Calculated properties

crystal, space group, system, measured, functional, result
malayaite (CaSnSiO5), -, -, "a = 6.668 Å (X-ray diffraction, on the paper's own axes)", HSE06+D3, a-axis lattice constant 6.631 angstrom; b-axis lattice constant 8.845 angstrom; lattice parameter c 7.112 angstrom; lattice angle β 113.33 deg
ceria (CeO2), Fm-3m, -, "formation enthalpy = -1089 kJ/mol, or -3.762 eV/atom (fluorite, 298 K)", r2SCANh, E_f -3.7 eV per atom
Pb4(BO3)2(SO4), P21/c, on the r2SCAN structure, band gap = 4.03 eV (monoclinic), PBE0, calculated direct gap E_g^dir 5.10 eV
ScSI, "Pmmn, no. 59", -, -, PBE, cell volume per atom 34 Å³ per atom